When Cu4Ni2Pt (P-1, triclinic) is calculated with EAM (force field), the cell volume per atom is 11.5 A^3/atom.

When SrNi2Ge2 (Fmmm) is calculated with MACE-MPA-0 (machine-learned potential), the cell volume per atom is 18.1 A^3/atom.

When Br12Ir2KNa2Rb3 (Cm, monoclinic) is calculated with PBEsol, the cell volume per atom is 32.6 A^3/atom.

When GaPd6W (P4/mmm, tetragonal) is calculated with r2SCAN-L, the cell volume per atom is 15.1 A^3/atom.

We ran WC on AsMgPPd5Y (P4mm, tetragonal) and found that its cell volume per atom is 16.2 A^3/atom.

When CdKO2Rb (I4mm, tetragonal) is calculated with HSE06, the cell volume per atom is 23.6 A^3/atom.

We ran PBEsol on CoGe4Ni3Y2 (P-4m2, tetragonal) and found that its cell volume per atom is 15.4 A^3/atom.

When Li2MgSSe3Si (Cm, monoclinic) is calculated with PET-OMat-S (machine-learned potential), the cell volume per atom is 23.0 A^3/atom.

When LuMn2C2 (Fddd) is calculated with r2SCAN+rVV10, the cell volume per atom is 10.9 A^3/atom.

When MoO2Rb2S2 (C2/c, monoclinic) is calculated with r2SCAN+SOC, the cell volume per atom is 25.8 A^3/atom.

When α-FeSi2 is calculated with MACE-MPA-0 (machine-learned potential), the cell volume per atom is 12.6 A^3/atom. Measurements on it find a volume of 12.88 Å³/atom (diffraction).

When Al2Au3Fe (P4/mmm, tetragonal) is calculated with PBEsol, the cell volume per atom is 15.3 A^3/atom.

When GdPdTl (P-62m) is calculated with PBEsol, the cell volume per atom is 22.0 A^3/atom. As measured, it has a volume of 22.09 Å³/atom (diffraction).

We ran HSE06 on As2Ga3P (C2/m, monoclinic) and found that its cell volume per atom is 18.2 A^3/atom.

When hcp Y (P63/mmc, hexagonal) is calculated with r2SCAN, the cell volume per atom is 33.5 A^3/atom. Experiment gives it a volume of 33.18 Å³/atom (diffraction).

We ran r2SCAN on AsHLi2Sr (Cmcm, orthorhombic) and found that its cell volume per atom is 17.3 A^3/atom.

We ran r2SCAN+D3(BJ) on ordered Zr0.6Ti0.4S2 (C2/m, monoclinic) and found that its cell volume per atom is 21.3 A^3/atom.

We ran PBEsol on Ir5Mo (C2/m, monoclinic) and found that its cell volume per atom is 14.2 A^3/atom.

When AgAsO3 (C2/m, monoclinic) is calculated with MACE-MPA-0 (machine-learned potential), the cell volume per atom is 13.0 A^3/atom. In experiments on AgAsO3 (Pca21), the volume is 13.57 Å³/atom (diffraction).

We ran PBEsol on C3Hf5Nb (P31m, trigonal) and found that its cell volume per atom is 15.6 A^3/atom.

We ran r2SCAN on Cs2HSbZn (P21/m, monoclinic) and found that its cell volume per atom is 36.2 A^3/atom.

We ran PBEsol on BaSi2Zn2 (I4/mmm, tetragonal) and found that its cell volume per atom is 19.7 A^3/atom.

When AuBr2ClK4 (P2/m, monoclinic) is calculated with LDA, the cell volume per atom is 31.5 A^3/atom.

We ran PET-OMAD-S (machine-learned potential) on Cu2HgSiTeS3 (Cm) and found that its cell volume per atom is 20.7 A^3/atom.